Computed values

formula  symmetry  system  measured  method  calculated smallest direct gap [eV]
PbSb2O6-type calcium metaantimonate  P-31m, no. 162  (10-10) plane strained biaxially by +0.8%  -  WC  2.892
zinc-blende SiGe  -  -  -  LDA  2.133
orthorhombic barium titanate  Amm2, no. 38  +1.5% uniaxial strain parallel to [001]  unstrained BaTiO3 (tetragonal, P4mm): smallest direct gap 3.05 eV (single crystal, 298 K, from k^2 extrapolation, optical absorption edge)  GW (G₀W₀@PBEsol)  4.298
rutile germanium dioxide  -  -  band gap 4.68 eV (rutile, 10 K, optical absorption)  GGA-PBE  1.227